Computed values

In experiments on Ti3Al (P63/mmc), the volume is 16.72 Å³/atom (300 K, diffraction). HISS predicts that Ti3Al (I4/mmm) has a cell volume per atom of 16.5 A^3/atom. SCAN+rVV10 gives CdHfN₂ (R3̄m) ((0001) in-plane biaxial strain of -0.8%) a cell volume per atom of 12.4 A^3/atom. PET-OMAD-S (machine-learned potential) gives Sr₂RuAgN (P4/mmm) a cell volume per atom of 21.6 A^3/atom. BEEF-vdW predicts that MgZn₂Se₃ (P3m1) has a cell volume per atom of 25.1 A^3/atom. r2SCAN+D3(BJ) gives ordered Zr₀.₅Ti₀.₅Te₂ (P2/m) ((100) in-plane biaxial strain of -1.2%) a cell volume per atom of 28.3 A^3/atom. HSE06 hybrid DFT gives Mg₃ZnGe₄As₈ (P1) a cell volume per atom of 24.3 A^3/atom. optB88-vdW predicts that SbO₂At (Cmcm) (remark: doubtful: it relaxed to a cell whose proportions differ from the given one's by over 8%) has a cell volume per atom of 23.8 A^3/atom. In experiments on TiPt3 (Pm-3m), the volume is 14.80 Å³/atom (diffraction). GGA-PBEsol gives L12 TiPt3 (Pm-3m) a cell volume per atom of 14.8 A^3/atom.